Calculated properties

Formula  Symmetry  lab value  Theory  Volume [Å3/atom]
spinel CdIn2O4  Fd-3m  volume = 13.75 Å³/atom (diffraction)  DFT-LDA  13.4